According to DFT (PBEsol), PtNi2B in Cmcm has a lowest zone-center optical phonon frequency (negative if imaginary) of 83.23 cm⁻¹.
At the HSE12 level, a lead atom occupying a barium lattice site (Pb_{Ba}) in barium osmium fluoride BaOsF6 in R-3m, no. 166 (substitution level 1/4) (remark: doubtful) shows a calculated maximum bandgap in the neighbourhood of the Fermi energy of 2.821 eV.
According to hybrid DFT (HSE06), intermetallic NbCo4Ag in F-43m, no. 216 (remark: doubtful: the run may have ended in a false, metastable or unconverged electronic or spin state) has an electronic density of states near the Fermi level (within about 0.4 eV) of 0.565 states/eV per atom and a spin polarization near the Fermi level of -46.21 %.
According to DD-RSH-CAM, a nitrogen atom occupying an oxygen lattice site (N_{O}) (site 1 of 3) in calcium hafnium lead oxide Ca2HfPbO6 in P2_1/c, no. 14 (substitution level 1/24) has a calculated maximum bandgap in the neighbourhood of the Fermi energy of 3.812 eV, a calculated E_gap (HOMO-LUMO) of 3.812 eV, a net μ_spin per cell of 1 Bohr magnetons and a largest local magnetic moment (spin contribution) of 0.789 Bohr magnetons.
According to optPBE-vdW, a bismuth atom occupying a tantalum lattice site (Bi_{Ta}) (next to 4 N and 2 O) in γ-NOTa (substitution level 1/16) has a calculated maximum bandgap in the neighbourhood of the Fermi energy of 1.444 eV and a calculated E_gap (HOMO-LUMO) of 1.444 eV. Experimentally, undoped NOTa (C2/m) has an optical gap of 2.15 eV (roughly, at an unstated temperature).
At the DFT (r2SCAN) level, a cesium atom occupying a rubidium lattice site (Cs_{Rb}) in rubidium bisulfide in R3m, no. 160 (substitution level 1/12) shows an a of 5.242 Å, a unit cell dimension c of 10.19 Å, an average of the 3 shortest interatomic distances from the doping site of 3.127 Å and a relative change in volume per atom of 1.479 %.
At the SOGGA11 level, the magnesium zinc tin oxide MgZn3Sn2O8 in Imm2, no. 44 shows a calculated maximum bandgap in the neighbourhood of the Fermi energy of 1.878 eV and a calculated E_gap (HOMO-LUMO) of 1.878 eV.
At the hybrid DFT (HSE06) level, an intermetallic Ag8In3(100) slab in C2/m, no. 12 (film thickness 4.5 Å) shows a workfunction of 3.98 eV.
According to optB88-vdW, an intermetallic CaCuAl(100) slab in I4/mmm, no. 139 (film thickness 8.6 Å) has a workfunction of 3.53 eV.
According to rev-vdW-DF2, HfTi3Ga2 in Pmc21 has an electronic density of states near the Fermi level (within about 0.4 eV) of 1.199 states/eV per atom.
According to PET-MAD-S 1.6 (machine-learned potential), intermetallic Ta2Nb4MoW5 in Cm, no. 8 has a mean atomic volume of 16.9 A^3/atom.
At the DFT (PBEsol) level, the (111) surface plane of cesium hexachloroosmate(IV) in Fm-3m, no. 225 (film thickness 11.7 Å) shows a workfunction of 4.83 eV.
At the hybrid DFT (HSE06) level, the (001) surface of Ca3VN3 in Cmcm (5.0 Å film) shows an E_surf of 0.85 J/m^2.
According to HSE06+D3(BJ), a palladium atom occupying a platinum lattice site (Pd_{Pt}) in 1T-platinum disulphide (11.1% Pd substitution) (remark: doubtful: it relaxed to a cell whose proportions differ from the given one's by over 8%) has a calculated maximum bandgap in the neighbourhood of the Fermi energy of 0.390 eV and a calculated E_gap (HOMO-LUMO) of 0.390 eV. Measurements on undoped PtS2 (P-3m1) find a band gap of 0.95 eV (layer-type structure).
At the DFT (r2SCAN) level, SnGe4Si in Cm (remark: doubtful) shows an electron band mass of 0.13 m_e.
At the DFT (LDA) level, a neutral missing gallium atom (v_{Ga}) (site 2 of 2) in BGaP2 in P3m1, no. 156 (32-atom simulation cell, with respect to the elemental phases) (remark: doubtful: it includes the strain energy of another functional's geometry) shows an energy of formation of 1.67 eV.
According to SevenNet-0+D3(BJ) (machine-learned potential), C6Si5Sn in R3, no. 146 has a formation energy per atom of -0.09 eV atom⁻¹.
According to r2SCAN+SOC, intermetallic Ti5Ru4Cu in P4/m, no. 83 (remark: doubtful: it includes the strain energy of another functional's geometry) has a formation energy per atom of -0.67 eV atom⁻¹.
According to DFT (r2SCAN), neutral interstitial copper (Cu_{i}) in tantalum vanadium oxide TaVO5 in Pmc2_1, no. 26 (28-atom simulation cell, with respect to the elemental phases) has an energy of formation of 1.07 eV.
At the hybrid DFT (HSE06) level, the neutral indium self-interstitial (In_{i}) in indium manganese titanium sulfide InMnTiS3 in Cmcm, no. 63 (36-atom host supercell) (remark: not the ground state; doubtful) shows a largest local magnetic moment (spin contribution) of 3.903 Bohr magnetons.
At the DFT (PBEsol) level, intermetallic Y8CuAu5Zn2 in I4/mmm, no. 139 shows a formation energy per atom of -0.67 eV atom⁻¹.
According to r2SCAN+SOC, a palladium atom occupying a silver lattice site (Pd_{Ag}) (13-fold site) in intermetallic Ag4CuIn in P4/mmm, no. 123 (substitution level 1/16) has an electronic density of states near the Fermi level (within about 0.4 eV) of 0.296 states/eV per atom.
At the DFT (r2SCAN) level, MnP-type platinum monosilicide shows an incompressibility of 188 GPa.
According to DFT (PBEsol), an intermetallic Ni3Cu4(100) slab in C2/m, no. 12 (film thickness 16.1 Å) has a magnetization M of 0.10 μB/atom.
At the DFT (PBEsol) level, the (001) surface plane of rhodium antimonide RhSb in Pnma, no. 62 (film thickness 12.6 Å) shows an electronic density of states near the Fermi level (within about 0.2 eV) of 0.404 states/eV per atom.
According to DFT (r2SCAN), the (10-10) surface of LiInSe2 in R-3m (9.0 Å film) has a calculated energy gap of 0.00 eV. In experiments on bulk LiInSe2 (Pna21), the band gap is 2.86 eV.
According to hybrid DFT (HSE06), a hafnium atom occupying a titanium lattice site (Hf_{Ti}) in gamma titanium monoaluminide (substitution level 1/16) has an electronic density of states near the Fermi level (within about 0.4 eV) of 0.601 states/eV per atom.
According to DFT (PBEsol), the (110) surface of Sc3PdO in Cmcm (12.7 Å film) has a workfunction of 3.28 eV.
According to hybrid DFT (HSE06), intermetallic Ba2In7Al in C222, no. 21 has an electronic density of states near the Fermi level (within about 0.4 eV) of 0.244 states/eV per atom.
At the TASK level, Pt2S2Se4Ta in Cm, no. 8 shows an electronic density of states near the Fermi level (within about 0.4 eV) of 0.358 states/eV per atom.
At the TASK level, the titanium zinc nitride Ti3ZnN in P6_3/mmc, no. 194 shows an electronic density of states near the Fermi level (within about 0.4 eV) of 0.387 states/eV per atom.
At the vdW-DF2 level, a (010)-oriented film of calcium lead tin oxide Ca2PbSnO6 (roughly 12 angstroms thick, using the ordered phase's crystallographic axes) shows an ionisation energy of 6.36 eV.